{"formula": "MgCdHg4S6 (magnesium cadmium mercury sulfide)", "sg": "Cm, No. 8", "xc": "PET-OMat-S (machine-learned potential)", "volume [Å³/atom]": 26}
{"formula": "PdHgIn4 intermetallic", "sg": "Fd-3m, No. 227", "xc": "PET-MAD-S 1.6 (machine-learned potential)", "volume [Å³/atom]": 24}
{"formula": "ordered IrRh2Al1.5Ga1.5", "sg": "Pmmm, No. 47", "xc": "AM05", "density of states within about 0.4 eV of the Fermi level [states/eV per atom]": 0.378}
{"formula": "Ag3GeF7", "sg": "R3m, No. 160", "case": "-1.5% uniaxial strain along [11-20]", "xc": "HSE06", "calculated band gap [eV]": 2.6}
{"formula": "LaFeCuAl5", "sg": "Imm2", "case": "+2.25% shear strain between [001] and [010]", "xc": "r2SCAN", "mean distance to the nearest neighbour [Å]": 2.482, "shortest distance from La to its first shell of neighbours [Å]": 3.223, "longest distance from La to its first shell of neighbours [Å]": 3.630}
{"formula": "Fe2PtPd3Rh2 intermetallic", "sg": "Pmmm, No. 47", "xc": "PBEsol", "volume [Å³/atom]": 14}
{"formula": "B2 CaCd", "sg": "Pm-3m", "xc": "r2SCAN", "calculated band gap [eV]": 0.0}
{"formula": "K2IrCl2Br4", "sg": "I4/mmm, No. 139", "xc": "PBEsol", "calculated band gap [eV]": 0.0}
{"formula": "Ca2IrZnC (calcium iridium zinc carbide)", "sg": "P4/mmm, No. 123", "case": "at 20 GPa", "xc": "AM05", "density of states within about 0.2 eV of the Fermi level [states/eV per atom]": 0.439}
{"formula": "mercuric sulfide", "sg": "P3m1, No. 156", "xc": "r2SCAN", "density [g/cm³]": 7.414, "mean distance to the nearest neighbour [Å]": 2.567, "lattice constant a [Å]": 4.193, "lattice constant c [Å]": 47.92, "mean distance from the Hg site to its 4 nearest neighbours [Å]": 2.567, "expt.": "HgS (cinnabar (α, hexagonal), P3121): density = 8.18 g/cm³"}
{"formula": "cesium hexachlororhenate", "sg": "Fm-3m, No. 225", "xc": "r2SCAN", "volume [Å³/atom]": 31, "expt.": "volume = 29.96 Å³/atom (diffraction)"}
{"formula": "Ba3GeSe4", "sg": "P4/mmm", "xc": "MACE-MPA-0 (machine-learned potential)", "bulk modulus [GPa]": 44}
{"formula": "barium bismuthate", "sg": "Pm-3m, No. 221", "xc": "PBEsol", "bulk modulus [GPa]": 120, "expt.": "BaBiO3 (C2/m): bulk modulus = 157 GPa (high-pressure X-ray diffraction)"}
{"formula": "ordered InAs0.25Sb0.75", "sg": "I-42m, No. 121", "xc": "PET-OMAD-S (machine-learned potential)", "shear modulus (Hill average) [GPa]": 20.81, "Young's modulus (Hill average) [GPa]": 53.87, "elastic constant C11 [GPa]": 61.22, "elastic constant C12 [GPa]": 34.49, "elastic constant C13 [GPa]": 34.72, "elastic constant C33 [GPa]": 62.67}
{"formula": "SrPtI6 (strontium platinum iodide)", "sg": "R-3m, No. 166", "xc": "PET-OMat-S+D3(BJ) (machine-learned potential)", "remark": "without LO-TO splitting", "top optical phonon [cm-1]": 169}
{"formula": "Ta2Pt2S6TeSe", "sg": "Cm", "xc": "TM", "remark": "doubtful: it includes the strain energy of another functional's geometry", "energy of formation [eV/atom]": -0.6}
{"formula": "MgTaIr2 intermetallic", "sg": "Fm-3m, No. 225", "xc": "LDA", "energy of formation [eV/atom]": -0.5}
{"formula": "ZnO", "sg": "F-43m", "case": "+1.12% shear strain between [110] and [001]", "xc": "PBEsol", "onset of strong absorption (10 per μm) [eV]": 2.230, "reflectance at 589 nm [%]": 14.43, "refractive index at 589 nm": 2.106, "extinction coefficient at 589 nm": 0.445, "refractive index at 193 nm": 2.052, "extinction coefficient at 193 nm": 0.611, "expt.": "unstrained ZnO (P63mc): refractive index = 2.008 (298 K)"}
{"formula": "1T-platinum(IV) sulfide", "case": "+3.38% shear strain between [1-100] and [0001]", "xc": "HSE06+D3", "calculated smallest direct gap [eV]": 1.630, "energy relative to the unstrained cell [meV/atom]": 1.368, "shear stress [GPa]": 0.685}
{"formula": "AgInS2O8", "sg": "C2/m, No. 12", "xc": "r2SCAN", "volume [Å³/atom]": 13}
{"formula": "Ir3Fe3Cu2", "sg": "Cmmm", "case": "-3.6% biaxial strain in the (001) plane, other dimensions held", "xc": "PBEsol+DMFT", "largest lasting moment of a d shell in the paramagnet [μB]": 2.115, "largest instantaneous moment of a d shell [μB]": 2.476}
{"formula": "Ta4V3W", "sg": "P4/mmm", "xc": "r2SCAN-L", "calculated band gap [eV]": 0.0}
{"formula": "SrHfSb (strontium hafnium antimonide)", "sg": "I4/mmm, No. 139", "xc": "SevenNet-l3i5 (machine-learned potential)", "lowest optical phonon at the zone centre (negative if imaginary) [cm⁻¹]": 62.98}
{"formula": "RbNa2Au3BiAs", "sg": "R3m", "xc": "r2SCAN", "hole mass (harmonic mean over directions) [m_e]": 0.146}
{"formula": "Mo3InO9 (molybdenum indium oxide)", "sg": "P6mm, No. 183", "case": "+3.6% uniaxial strain along [0001]", "xc": "vdW-DF-cx", "density of states within about 0.4 eV of the Fermi level [states/eV per atom]": 0.323, "spin polarisation near the Fermi level [%]": 10.35, "largest spin moment on one atom [μB]": 0.148}
{"formula": "Hg2Be5S7", "sg": "I-4m2", "xc": "PBEsol", "remark": "doubtful", "mean electronic relative permittivity": 7.090, "long-wavelength refractive index (mean over directions)": 2.663}
{"formula": "Sn3HfSSe7", "sg": "Cm, No. 8", "case": "+1% uniaxial strain along [010], other dimensions held", "xc": "rVV10", "energy relative to the unstrained cell [meV/atom]": 0.847, "uniaxial stress, positive in tension [GPa]": 1.008}
{"formula": "Co3CuNi2", "sg": "P3m1", "xc": "PBEsol", "volume [Å³/atom]": 11}
{"formula": "Sn3VS2Se6", "sg": "P3m1, No. 156", "xc": "PBEsol+DMFT", "largest lasting moment of a d shell in the paramagnet [μB]": 1.409, "largest instantaneous moment of a d shell [μB]": 2.119, "mass enhancement of the quasiparticles": 2.431}
{"formula": "Rb2CuNiF6 (rubidium copper nickel fluoride)", "sg": "Fm-3m, No. 225", "xc": "PBEsol+SOC", "density of states within about 0.2 eV of the Fermi level [states/eV per atom]": 0.228, "largest spin moment on one atom [μB]": 1.373, "largest orbital moment on one atom, in size [μB]": 0.142}
{"formula": "dinickel germanide", "sg": "P-62m, No. 189", "case": "+2% biaxial strain in the (0001) plane", "xc": "r2SCAN", "lattice constant a [Å]": 6.610, "lattice constant c [Å]": 2.804, "density [g/cm³]": 8.922, "mean distance to the nearest neighbour [Å]": 2.392, "shortest distance from Ge to its first shell of neighbours [Å]": 2.352, "longest distance from Ge to its first shell of neighbours [Å]": 2.513}
{"formula": "LiH3N3C3S3Cl", "sg": "R3m, No. 160", "xc": "PBEsol", "volume [Å³/atom]": 16}